DFT results

At the LAK level, L21 Ni$_2$TiGa (remark: in its own antiferromagnetic order) shows a magnetization M of 0.00 μ_B/atom. At the RPBE level, orthorhombic RbTiO(PO$_4$) (No. 33) shows a c$_{33}$ of 120 GPa, a c$_{44}$ of 44.3 GPa and a c$_{66}$ of 39.6 GPa. According to B3LYP, B20 PtAl (No. 198) has a unit cell dimension a of 4.930 angstrom. Experimentally, PtAl (P213) has a = 4.855 Å (B20). According to optB88-vdW, tetragonal Fe$_2$As (No. 129) has a v$_L$ of 4.85 km/s, a transverse acoustic velocity of 2.11 km/s and a θ$_{Debye}$ of 300 K. When it is measured, the Debye temperature is 296 K (polycrystal, calorimetric, low-temperature specific heat). According to r²SCAN, orthorhombic BaMnF$_4$ (No. 36) has a unit cell dimension a of 4.248 angstrom, a length of lattice vector b of 15.052 angstrom and a lattice constant c of 5.947 angstrom. In the lab, it shows a = 4.22, b = 15.1, c = 6 Å (255 K, diffraction, on the paper's own axes). At the RPBE level, RbCoF3 (Pm-3m) (remark: without LO-TO splitting) shows a highest phonon wavenumber at q = 0 (without LO–TO splitting) of 279 cm^-1. In the lab, it shows a highest zone-centre phonon of 372.6 cm⁻¹ (infrared reflectivity fit). At the PBE+U level, tetragonal BaMn$_2$P$_2$ (No. 139) shows a bulk modulus K of 48 GPa. According to r²SCAN, rhombohedral Li$_3$Al$_2$ (No. 166) has a unit cell dimension a of 4.457 angstrom and a lattice constant c of 14.115 angstrom. Experiment gives it a = 4.482, c = 14.18 Å (powder X-ray diffraction). According to SCAN, tetragonal Mn2B (I4/mcm) (remark: in its own antiferromagnetic order) has a magnetization M of 0.00 μ_B/atom. At the PBEsol level, YbCl2 (Pbca) shows an E$_{form}$ of -2.31 eV atom⁻¹. As measured, it has a formation enthalpy of -2.76 eV/atom (298 K). According to r2SCAN0, triclinic Rb$_2$In$_2$(Te$_4$O$_{10}$)(TeO$_3$)$_2$ (No. 2) has a calculated VBM–CBM gap of 5.44 eV. At the PBE level, hexagonal close-packed Tc shows an aggregate shear modulus of 135 GPa, a tensile modulus (isotropic) of 352 GPa, an isotropic Poisson ratio ν of 0.304, a c$_{11}$ of 486 GPa, a c$_{12}$ of 228 GPa and a c$_{13}$ of 179 GPa. When Tc (P63/mmc) is measured, the shear modulus is 123 GPa (hcp, polycrystal, 298 K), the Young's modulus is 322 GPa (hcp) and the Poisson's ratio is 0.316 (hcp, polycrystal, 78 K).